A15 GaMo<sub>3</sub> [#223] / DFT-r2SCAN / length of lattice vector a: 4.942 Å; vs measured: a = 4.943 Å (β-W type)
NbTaAl<sub>2</sub>O<sub>8</sub> [#30], Ta-site Hf, 1-in-4 replacement / DFT-r2SCAN / length of lattice vector a: 4.777 Å / cell parameter along the b axis: 4.493 Å / c lattice constant: 11.32 Å / mean distance between the dopant and its 6 nearest neighbours: 2.082 Å / ΔV<sub>atom</sub>/V<sub>atom</sub>: 1.012 %
InSc<sub>2</sub>YN<sub>4</sub> [#119], In-site Sn, 1-in-4 replacement / DFT-PBE / length of lattice vector a: 4.679 Å / c lattice constant: 9.367 Å / mean distance between the dopant and its 6 nearest neighbours: 2.353 Å / ΔV<sub>atom</sub>/V<sub>atom</sub>: 0.322 %
cadmium dibromide, Cd-site Au in a sheet, 1-in-12 replacement / DFT-r2SCAN / length of lattice vector a: 4.034 Å / thickness between the outermost atoms: 3.708 Å / mean distance between the dopant and its 6 nearest neighbours: 2.803 Å / relative change in area per atom: 0.123 %
Mo2Se3Te [Pmn21] / PBE+D3(BJ) / length of lattice vector a: 3.327 Å / cell parameter along the b axis: 13.07 Å / c lattice constant: 5.751 Å
plumbous oxide, sheet / DFT-PBEsol / length of lattice vector a: 3.954 Å / mean nearest-neighbour distance: 2.312 Å / thickness between the outermost atoms: 2.397 Å / mean O–neighbor distance (4 nearest neighbors): 2.312 Å
GaAl3N4 [P-43m], C substituting for N, 1 in 16 / DFT-PBEsol / length of lattice vector a: 4.422 Å / mean distance between the dopant and its 4 nearest neighbours: 1.957 Å / ΔV<sub>atom</sub>/V<sub>atom</sub>: 1.075 %
AlGa<sub>2</sub>As<sub>3</sub> [#3], As-site Si (next to 2 Al and 2 Ga), 1-in-12 replacement / DFT-PBE / length of lattice vector a: 5.741 Å / cell parameter along the b axis: 5.743 Å / c lattice constant: 9.148 Å / mean distance between the dopant and its 4 nearest neighbours: 2.445 Å / ΔV<sub>atom</sub>/V<sub>atom</sub>: -0.038 %
SnTiTe<sub>2</sub>Se<sub>2</sub>, sheet / DFT-PBE (remark: doubtful: the cell's symmetry or starting geometry may have kept it from a lower structure) / length of lattice vector a: 3.742 Å / cell parameter along the b axis: 6.951 Å / mean nearest-neighbour distance: 2.674 Å / thickness between the outermost atoms: 3.391 Å / mean Te–neighbor distance (2 nearest neighbors): 2.890 Å
normal spinel dizinc stannate / DFT-PBE / length of lattice vector a: 8.756 Å; vs measured: a = 8.61 Å (spinel)
Nb<sub>5</sub>Hf<sub>3</sub>N<sub>8</sub> [#25] / DFT-PBEsol / length of lattice vector a: 3.016 Å / cell parameter along the b axis: 10.94 Å / c lattice constant: 5.230 Å
orthorhombic Al<sub>6</sub>Mn, Mn-site Co, 1-in-4 replacement / DFT-PBEsol / length of lattice vector a: 7.452 Å / cell parameter along the b axis: 6.424 Å / c lattice constant: 8.734 Å / mean distance between the dopant and its 10 nearest neighbours: 2.535 Å / ΔV<sub>atom</sub>/V<sub>atom</sub>: -0.575 %
Ge3Si5 [C2/c] / DFT-PBE / length of lattice vector a: 7.886 Å / cell parameter along the b axis: 11.15 Å / c lattice constant: 8.818 Å
Pt2GeSi [Pmc21] / DFT-r2SCAN / length of lattice vector a: 3.660 Å / cell parameter along the b axis: 6.062 Å / c lattice constant: 5.693 Å
GeSi<sub>2</sub>C<sub>2</sub>Sn [#156] / DFT-PBE / length of lattice vector a: 3.523 Å / c lattice constant: 8.816 Å
Ge<sub>5</sub>Si<sub>3</sub> [#160], Si-site B (site 1 of 3), 1-in-12 replacement / DFT-PBEsol / length of lattice vector a: 3.911 Å / c lattice constant: 38.46 Å / mean distance between the dopant and its 4 nearest neighbours: 2.150 Å / ΔV<sub>atom</sub>/V<sub>atom</sub>: -2.630 %
α-elemental tin / DFT-PBEsol / length of lattice vector a: 6.540 Å / theoretical density: 5.638 g/cc / mean nearest-neighbour distance: 2.832 Å / mean Sn–neighbor distance (4 nearest neighbors): 2.832 Å; vs measured: a = 6.46 Å (diamond, gray tin), density 5.76 g/cm³ (gray)
MoSiC2 [P3m1], Ga substituting for Si (site 1 of 2), 25% Ga / DFT-r2SCAN / length of lattice vector a: 3.152 Å / c lattice constant: 11.03 Å / ΔV<sub>atom</sub>/V<sub>atom</sub>: 2.605 %
LaZn2AlAs [P4/nmm], Cd substituting for Zn (4-fold site), 25% Cd / DFT-PBE / length of lattice vector a: 4.607 Å / c lattice constant: 10.13 Å / mean distance between the dopant and its 4 nearest neighbours: 2.690 Å / ΔV<sub>atom</sub>/V<sub>atom</sub>: 3.948 %
Ni<sub>2</sub>FeO<sub>4</sub> [#227] / DFT-PBE (remark: doubtful) / length of lattice vector a: 8.111 Å / theoretical density: 5.906 g/cc / mean nearest-neighbour distance: 1.863 Å / mean Fe–neighbor distance (4 nearest neighbors): 1.809 Å
NbSe2 [P63/mmc] / PBE+D3(BJ) / length of lattice vector a: 3.420 Å / c lattice constant: 12.13 Å; vs measured: a = 3.446, c = 12.55 Å (2H)
chalcopyrite AlGaP<sub>2</sub> / DFT-PBEsol / length of lattice vector a: 5.459 Å / c lattice constant: 10.90 Å
KLaTa2O6 [Cmmm], P substituting for O (site 1 of 3), 1 in 18 / DFT-PBEsol / length of lattice vector a: 5.680 Å / cell parameter along the b axis: 5.690 Å / c lattice constant: 8.344 Å / mean distance between the dopant and its 2 nearest neighbours: 2.245 Å / ΔV<sub>atom</sub>/V<sub>atom</sub>: 4.208 %
Nb<sub>4</sub>AsP<sub>3</sub> [#25], As-site Si, 1-in-4 replacement / DFT-PBE / length of lattice vector a: 3.361 Å / cell parameter along the b axis: 3.386 Å / c lattice constant: 11.49 Å / mean distance between the dopant and its 6 nearest neighbours: 2.589 Å / ΔV<sub>atom</sub>/V<sub>atom</sub>: -0.255 %
MoTiS<sub>2</sub>Se<sub>2</sub> [#187] / PBE+D3(BJ) / length of lattice vector a: 3.293 Å / c lattice constant: 12.04 Å
Ga<sub>5</sub>N<sub>2</sub>P<sub>2</sub>As [#8] / DFT-r2SCAN / length of lattice vector a: 6.280 Å / cell parameter along the b axis: 3.626 Å / c lattice constant: 15.09 Å
copper monoxide [#131] / DFT-PBE / length of lattice vector a: 2.952 Å / c lattice constant: 5.160 Å / theoretical density: 5.873 g/cc / mean nearest-neighbour distance: 1.960 Å / shortest interatomic distance d<sub>min</sub>: 1.960 Å; vs measured: CuO (monoclinic, C2/c): density 6.45 g/cm³ (293 K)
cubic diamond (carbon) / DFT-PBE / length of lattice vector a: 3.568 Å / theoretical density: 3.513 g/cc / mean nearest-neighbour distance: 1.545 Å / shortest distance between non-H atoms: 1.545 Å; vs measured: a = 3.56 Å (diamond, 298 K), density 3.52 g/cm³ (diamond, 300 K)
B1 caesium iodide / DFT-PBE / length of lattice vector a: 7.861 Å / theoretical density: 3.553 g/cc / mean nearest-neighbour distance: 3.930 Å / shortest interatomic distance d<sub>min</sub>: 3.930 Å; vs measured: a = 7.66 Å (β, rock-salt); CsI (Pm-3m): density 4.5 g/cm³ (undoped)
TiHf<sub>3</sub>CN<sub>3</sub> [#8] / DFT-PBE / length of lattice vector a: 5.547 Å / cell parameter along the b axis: 3.199 Å / c lattice constant: 10.51 Å / theoretical density: 11.54 g/cc / mean nearest-neighbour distance: 2.239 Å / mean Ti–neighbor distance (6 nearest neighbors): 2.202 Å
Al2CdSO3 [R-3m, No. 166] / DFT-r2SCAN / length of lattice vector a: 6.259 Å / c lattice constant: 15.29 Å
SrSi6 [Cmcm] / DFT (LDA) / length of lattice vector a: 4.459 Å / cell parameter along the b axis: 10.13 Å / c lattice constant: 11.50 Å / theoretical density: 3.275 g/cc / mean nearest-neighbour distance: 2.476 Å / mean Sr–neighbor distance (18 nearest neighbors): 3.350 Å; vs measured: b = 10.256, c = 11.698 Å (293 K, Guinier X-ray powder diffraction, on the paper's own axes)